According to HSE06+D3(BJ), PS2 in C2 has a calculated Eg of 2.7 eV.
According to optB88-vdW, TaSe2 in R-3m (+2.25% shear strain between [1-100] and [11-20]) has a calculated Eg of 0.0 eV. Measurements on unstrained TaSe2 (P63/mmc) find a band gap of 0 eV (a metal, no gap).
According to HSE06+D3(BJ), Au2BrI in P-421m (remark: doubtful: the k-points may have missed a band edge, or a crossing of bands) has a calculated Eg of 2.7 eV.
At the PBEsol+DMFT level, Fe7Pt2 in P-31m shows a calculated Eg of 0.0 eV.
According to SCAN, CrNa2OCl5 in Cm has a calculated Eg of 1.3 eV.
According to HSE06, PdMgF6 in Fm-3m has a calculated Eg of 3.8 eV.
According to HSE06, Al5GaN3As3 in P3m1 has a calculated Eg of 0.0 eV.
At the r²SCAN level, AgPt4Pd4 in I4/mmm shows a calculated Eg of 0.0 eV.
According to PBEsol+U, zinc-blende CdTe in F-43m has a calculated Eg of 0.6 eV. Experimentally, CdTe (F-43m) has a band gap of 1.56 eV (0 K).
At the HSE06 level, LaRbS2 in R-3m shows a calculated Eg of 3.5 eV. Experimentally, LaRbS2 (R-3m) has a band gap of 3.84 eV (doped, band edge in photoluminescence excitation).
At the r²SCAN level, GaAlNAs in P3m1 (at 9 GPa) shows a calculated Eg of 0.0 eV.
According to PBEsol+D3(BJ), I2Cl in P1 has a calculated Eg of 1.4 eV.
According to HSE06, MgCdPbZnSe4 in I-4 (-1% uniaxial strain along [110]) has a calculated Eg of 1.9 eV.
At the LDA level, FeCuBaYO5 in P4mm (remark: not the ground state) shows a calculated Eg of 0.0 eV.
At the PBEsol level, Zn4MgSeTe4 in Imm2 ([001] axis strained uniaxially by +2.4%) shows a calculated Eg of 1.2 eV.
According to r2SCAN+rVV10, GeBi2Te4 in R-3m ([1-100] axis strained uniaxially by -2.4%) has a calculated Eg of 0.7 eV. Experiment gives unstrained GeBi2Te4 (R-3m) a band gap of 0.2 eV (0 K).
At the r²SCAN level, In2IBr in C2/m shows a calculated Eg of 0.0 eV.
According to HSE06+D3(BJ), 1T-PtS2 (pressure: 4.5 GPa) has a calculated Eg of 0.0 eV. In experiments on PtS2 (P-3m1) at ambient pressure, the band gap is 0.95 eV (layer-type structure).
At the PBEsol level, GaAuMgSe3 in Cm shows a calculated Eg of 0.0 eV.
At the HSE06 level, CdCuCsS2 in Cmme (lattice parameters set to CsCuCdSe2 values) shows a calculated Eg of 2.9 eV.
At the DD-RSH-CAM level, Mg3N2 in R-3c (at 8 GPa) shows a calculated Eg of 3.0 eV. Experimentally, Mg3N2 (Ia-3) at ambient pressure has a band gap of 2.8 eV.
At the r²SCAN level, Cd4BeSeTe4 in I-4m2 shows a calculated Eg of 1.3 eV.
At the HSE06 level, ZnCdBe2Te4 in P3m1 shows a calculated Eg of 2.2 eV.
According to r2SCAN+D3(BJ), AlCuTe2 in Pm (pressure: 0.5 GPa) has a calculated Eg of 1.0 eV. Measurements on AlCuTe2 (chalcopyrite, I-42d) at ambient pressure find a band gap of 2.06 eV (300 K).
At the r²SCAN level, InZnHf2 in P4/mmm shows a calculated Eg of 0.0 eV.
According to HSE06, Al4Se3S2 in C2/m (on the lattice of In4Se3S2) has a calculated Eg of 0.0 eV.
According to HSE06, Zn4Au2GeSi in P-6m2 has a calculated Eg of 0.0 eV.
According to HISS, AsCl2Br in P1 has a calculated Eg of 3.5 eV.
According to optB88-vdW, Pb2Na2S3 in C2/m has a calculated Eg of 1.1 eV.
At the HSE06 level, Al2CoTi2 in P-1 shows a calculated Eg of 0.0 eV.
At the evGW0@r2SCAN level, Ta2CdBa3O9 in P-3m1 shows a calculated Eg of 5.5 eV.
At the SCAN+rVV10 level, BaYAg2 in P4/mmm shows a calculated Eg of 0.0 eV.